| Crystal | Space group | System | measured | Functional | Result |
|---|---|---|---|---|---|
| SnTiNi$_{2}$ | P4/mmm, No. 123 | - | SnTiNi2 (Heusler, Fm-3m): band gap 0 eV (a metal, no gap) | r²SCAN | calculated band gap 0.0 eV |
| Cs4Li4Cu2Ga2Se5S3 | P1 | - | - | r²SCAN | density 4.37 g/cm³; energy above competing phases 19 meV/atom; cohesive energy 3.40 eV/atom |
| Bi$_{2}$O$_{2}$Se | I4/mmm, No. 139 | neutral selenium vacancy, Se-rich | - | r²SCAN | defect formation energy 1.8 eV |
| MoSb2O8 | P21 | - | - | r²SCAN | density 5.94 g/cm³; energy above competing phases 39 meV/atom; cohesive energy 4.65 eV/atom |
| TlO$_{2}$H | Cmc2$_{1}$, No. 36 | - | - | HSE06 | calculated band gap 1.4 eV |
| PtPd$_{2}$Nb | I4/mmm, No. 139 | - | - | r²SCAN, harmonic | lowest optical phonon at Γ (negative if imaginary) by r2SCAN 120 cm⁻¹; highest phonon at Γ without the LO shift by r2SCAN 207 cm⁻¹; lowest phonon among the waves that double the cell (negative if imaginary) by r2SCAN 67 cm⁻¹; most imaginary phonon (negative, or 0 if there is none) by r2SCAN 0 cm⁻¹; top of the phonon spectrum by r2SCAN 218 cm⁻¹; mean phonon frequency by r2SCAN 142 cm⁻¹ |
| pure-silica zeolite A (SiO$_{2}$) | - | (110) surface plane | SiO2 (amorphous): mean surface energy 0.26 J/m² (296 K, total surface energy, anhydrous, heat of solution) | r²SCAN | surface energy 0.8 J/m² |
| SnRb$_{2}$Te$_{3}$ | P-1, No. 2 | - | - | r²SCAN+rVV10 | bulk modulus 13 GPa |
| TaMgN$_{2}$ | I4$_{1}$/amd, No. 141 | - | - | r²SCAN+rVV10 | volume 10 Å³ per atom |
| Bi$_{2}$LiNaO$_{6}$ | P2$_{1}$/c, No. 14 | - | - | HSE06 | energy of formation -1.1 eV per atom |
| In$_{3}$Sr$_{7}$O$_{2}$ | Cmmm, No. 65 | - | - | r²SCAN | bulk modulus 40 GPa |
| InO$_{2}$H | Pmn2$_{1}$, No. 31 | - | optical gap 3.7 eV (at an unstated temperature, by diffuse reflectance, on a powder), density 6.25 g/cm³ (X-ray density) | HSE06+D3 | calculated least direct gap 3.71 eV; calculated band gap with spin-orbit coupling 3.71 eV; density 6.26 g/cm³; energy above competing phases -4 meV/atom |